First-principles data

compound	symmetry	system	expt.	theory	remark	result
Cs2Tl2I3Cl3	R3m	-1% biaxial strain in the (0001) plane	-	GGA-PBEsol	-	(0001) out-of-plane strain 1.291 %
LiSr3SbO6	R-3c, no. 167	-	-	PW91	-	volume per atom 14.6 Å³ per atom
Nb2V2CN3	Imm2, no. 44	under uniaxial strain of +3% in the [001] direction	-	GGA-PBEsol	-	DOS within ~0.2 eV of EF 0.497 states/eV per atom; strain energy per atom 11.94 meV per atom; σ_uniaxial (tensile > 0) 13.33 GPa
GaAlAs2	Cm, no. 8	under uniaxial strain of +1.6% in the [100] direction	-	PW91	-	direction-averaged hole mass mh (harmonic mean) 0.153 mₑ
PbSb2Te4	-	sheet	-	GGA-PBEsol	-	valence band maximum below the vacuum level 5.06 eV
NbMnP	Pnma, no. 62	-	-	GGA-PBE	-	formation energy per atom -0.86 eV atom⁻¹
CdMnTe2	R3m, no. 160	under uniaxial strain of -2.25% in the [11-20] direction	-	GGA-PBE	not the ground state	highest spin moment of any atom 4.299 μ_B; strain energy per atom 1.984 meV per atom; σ_uniaxial (tensile > 0) -0.819 GPa
TiAl	P-6m2, no. 187	-3% (0001) biaxial strain	-	GGA-PBEsol	-	DOS within ~0.2 eV of EF 1.041 states/eV per atom; average Fermi velocity 3.302 10⁵ m/s; mean biaxial stress (tension positive) -7.682 GPa
Cs3Cu8Se6	C2/m, no. 12	-0.5% (001) biaxial strain	-	GGA-PBEsol	-	strain energy per atom 0.429 meV per atom; mean biaxial stress (tension positive) -0.478 GPa
MgSiP2	P3m1, no. 156	using the MgSiAs2 cell parameters	-	PET-OMat-S (machine-learned potential)	-	frequency of the lowest Γ-point optical mode (negative values denote imaginary frequencies) 115.8 cm-1
CdInGaO4	Imma, no. 74	-2.25% (100) biaxial strain	-	SevenNet-0 (machine-learned potential)	-	volume per atom 12.9 Å³ per atom
MnFe2Ir4Ni5	Pmmm, no. 47	-	-	PET-OMat-S (machine-learned potential)	without LO-TO splitting	highest-frequency Γ mode without LO–TO splitting 248 cm-1
TiNb3CN3	P4/mmm, no. 123	-	-	PET-OMat-S (machine-learned potential)	-	bulk elastic modulus 280 GPa
GaAlSb2	P3m1, no. 156	uniaxial strain ∥ [1-100]: +1.5%, transverse dimensions constant	-	LDA	without LO-TO splitting	highest-frequency Γ mode without LO–TO splitting 316 cm-1
Cs2O	R-3m, no. 166	-	volume = 33.10 Å³/atom (diffraction)	PET-OMat-S (machine-learned potential)	-	volume per atom 39.2 Å³ per atom
Sr2N	R-3m, no. 166	using the Ba2N cell parameters	-	r2SCAN+D3(BJ)	-	average nearest-neighbor distance 2.671 angstrom; mean bond length between the Sr site and its 3 nearest neighbours 2.671 angstrom